First-principles data

compound & space group & case & theory & remark & theoretical band gap [eV] & lab value \\
\hline
cadmium(II) sulfide (CdS) & #160 & (11-20) facet, 8.2 Å film & N12-SX & - & 2.89 & bulk CdS (phase not stated): band gap 2.4 eV (bulk macrocrystals) \\
Mo$_{2}$Y$_{5}$S$_{12}$ & #12 & - & MVS & - & 0.00 & - \\
SnPb$_{2}$S$_{3}$ (110) surface & #59 & 11.7 Å film & HSE & - & 1.44 & - \\
Sn$_{2}$CoCu$_{4}$S$_{7}$ & #5 & - & GGA-PBEsol & not the ground state & 0.00 & - \\
Ga$_{2}$Pt$_{4}$HfY (11-20) surface & #187 & 6.4 Å film & GGA-PBEsol & - & 0.00 & - \\
Mo$_{2}$WNb$_{2}$S$_{10}$ & #8 & sheet, 2 layers & r2SCAN+D3(BJ) & - & 0.00 & - \\
indium bismuthide (InBi) & #216 & - & HSE & - & 0.00 & - \\
Ag$_{2}$Gd (001) surface & #139 & 13.9 Å film & HSE & - & 0.00 & - \\
InGaAl3Sb5 & Cm & (010) surface, 8.8 Å film & HSE & - & 1.32 & - \\
SnPb$_{2}$Se$_{3}$ & #12 & - & mBJ & - & 0.46 & SnPb2Se3 (alloy, Fm-3m): band gap 0.1 eV (film, doped, 2 K, infrared Landau-level magneto-spectroscopy) \\
Rh$_{3}$W (001) surface & #59 & 14.2 Å film & HSE & - & 0.00 & - \\
Al$_{2}$NP & #160 & - & HSE & - & 0.31 & - \\
Fe4CoAl & P4/mmm & (110) surface, 7.9 Å film & GGA-PBEsol & - & 0.00 & - \\
SnIn$_{2}$S (110) surface & #122 & 6.6 Å film & r2SCAN+D3(BJ)-ATM & - & 0.42 & - \\
Zn$_{4}$MgSe$_{4}$S & #5 & - & rev-vdW-DF2 & - & 1.46 & - \\
Ga$_{2}$TeSe & #12 & - & MS0 & - & 0.88 & GaTe0.5Se0.5 (alloy, monoclinic, C2/m): band gap 1.8 eV (nanostructure, photoluminescence) \\
MgCd2S3 & - & (10-10) film, about 10 Å thick ({211} on the underlying cubic axes), with Hg for the outermost Cd & HSE & - & 1.24 & - \\
CuSrSb (11-20) surface & #194 & 6.7 Å film & optPBE-vdW & - & 0.34 & - \\
KNOF$_{2}$ (100) surface & #62 & 13.8 Å film & HSE & - & 4.79 & - \\
TlHgF$_{6}$ & #2 & sheet, 2 layers & DFT-LDA & - & 0.00 & - \\
In$_{3}$Hf$_{5}$ & #123 & - & GGA-PBEsol & - & 0.00 & - \\
PdRh$_{2}$ (0001) surface & #164 & 19.8 Å film & HISS+SOC & - & 0.00 & - \\
CsNaZnS2 & C2/c & (001) surface, 8.2 Å film & GGA-PBEsol & - & 2.08 & - \\
CaGeSeO$_{6}$ (11-20) surface & #149 & 9.8 Å film & GGA-PBEsol & - & 2.08 & - \\
DyPd2Sn & Fm-3m & - & SOGGA & - & 0.00 & - \\
SnCuAg$_{2}$Se$_{4}$ (100) surface & #82 & 11.7 Å film & r2SCAN+D3(BJ) & doubtful: the gap is so narrow that the bands may be crossed or inverted & 0.03 & - \\
Ca2Au2Al & C2/c & (100) surface, 14.8 Å film & HSE & - & 0.00 & - \\
Cr$_{2}$Zr$_{3}$N$_{5}$ (100) surface & #12 & 13.1 Å film & HSE & - & 0.00 & - \\
YHBrI & P63mc & - & rVV10 & - & 3.00 & - \\
Rh$_{2}$CeB$_{2}$C & #139 & - & BEEF-vdW & - & 0.00 & band gap 0 eV (a metal, no gap) \\
Al$_{2}$SiS (110) surface & #122 & 3.9 Å film & HSE & - & 1.99 & - \\
Ge2SSe & Pmc21 & sheet, 3 layers & rev-vdW-DF2 & - & 0.93 & bulk Ge2SSe (alloy, Pnma): band gap 1.28 eV (optical absorption) \\